Computed values

monoclinic CaSnP₂Se₆ [Pc] by DFT-r2SCAN → atomic volume 26.1 Å^3/atom
Rb2CuIrF6 [Fm-3m] by r²SCAN+rVV10 → atomic volume 14.5 Å^3/atom
M-Nb2O5 [I4/mmm] by DFT-r2SCAN → atomic volume 14.2 Å^3/atom [expt.: volume = 14.29 Å³/atom (diffraction)]
hexagonal NaPt₂Se₃ [P6₃mc] by DFT-HSE06 → atomic volume 23.2 Å^3/atom
orthorhombic Cs₃Pt₂Ge₂Br [Cmcm] by r²SCAN+rVV10 → atomic volume 36.1 Å^3/atom
monoclinic Sn(TeO₃)₂ [Pc] by DFT-r2SCAN → atomic volume 16.0 Å^3/atom
rhombohedral YTh₃C₂ [R3m] by DFT-PBEsol → atomic volume 23.1 Å^3/atom
tetragonal Li₂PdAu [I4/mmm] by DFT-r2SCAN → atomic volume 14.1 Å^3/atom
tetragonal HfVGe [I4/mmm] by DFT-r2SCAN → atomic volume 16.4 Å^3/atom
orthorhombic Cu₃TaTe₂Se₂ [Cmm2] by DFT-r2SCAN → atomic volume 24.6 Å^3/atom
tetragonal KNbN₂ [P4₁2₁2] by DFT-r2SCAN → atomic volume 18.6 Å^3/atom
orthorhombic CaCo₂PtO₆ [Cmcm] by DFT-r2SCAN → atomic volume 11.9 Å^3/atom
LaB6 [Pm-3m] by DFT-r2SCAN → atomic volume 10.2 Å^3/atom [expt.: volume = 10.26 Å³/atom (diffraction)]
hexagonal K₂AgSb [P6₃/mmc] by r²SCAN+rVV10 → atomic volume 31.6 Å^3/atom [expt.: K2AgSb (C2221): volume = 33.97 Å³/atom (diffraction)]
rhombohedral ScInSe₂ [R-3m] by r²SCAN+rVV10 → atomic volume 25.0 Å^3/atom
orthorhombic RbAuP [Cmce] by DFT-r2SCAN → atomic volume 28.7 Å^3/atom
NaTaMoO6 [Cm] by r²SCAN+rVV10 → atomic volume 13.3 Å^3/atom
rhombohedral YZn₂Ga₆P₈ [R-3m] by DFT-r2SCAN → atomic volume 20.2 Å^3/atom
In2(CH3)4(B12H12) [P-1] by r²SCAN+rVV10 → atomic volume 8.8 Å^3/atom
tetragonal Ba₄AsNTe [I4mm] by r²SCAN+rVV10 → atomic volume 34.4 Å^3/atom
rhombohedral sodium chromate (Na₂CrO₄) [R-3] by DFT-r2SCAN → atomic volume 14.9 Å^3/atom [expt.: Na2CrO4 (Cmcm): volume = 13.84 Å³/atom (diffraction)]
tetragonal TlCrF₄ [P4/mmm] by DFT-r2SCAN → atomic volume 15.5 Å^3/atom
rhombohedral Tl₃SbS₃ [R3m] by DFT-r2SCAN → atomic volume 29.0 Å^3/atom
rock-salt indium nitride by DFT-r2SCAN → atomic volume 12.6 Å^3/atom [expt.: InN (P63mc): volume = 15.39 Å³/atom (diffraction)]
trigonal Tl₃O₂ [P-3m1] by r²SCAN+rVV10 → atomic volume 20.0 Å^3/atom
orthorhombic Sb₂S₂BrCl [Pmc2₁] by HSE06+D3 → atomic volume 24.6 Å^3/atom
trigonal PbSnI₄ [P3m1] by rev-vdW-DF2 → atomic volume 41.4 Å^3/atom
tetragonal Hf₂NiRh₄Pt [P4/mmm] by DFT-r2SCAN → atomic volume 14.8 Å^3/atom
CrB-type ScGa by DFT-PBEsol → atomic volume 19.4 Å^3/atom [expt.: volume = 19.98 Å³/atom (diffraction)]
TaH [P4/mbm], no spin by DFT-r2SCAN → atomic volume 10.2 Å^3/atom
rhombohedral Ti₅AlC₃H [R3m] by r²SCAN+rVV10 → atomic volume 11.7 Å^3/atom
orthorhombic TlBiO₂ [Pmm2] by DFT-r2SCAN → atomic volume 20.9 Å^3/atom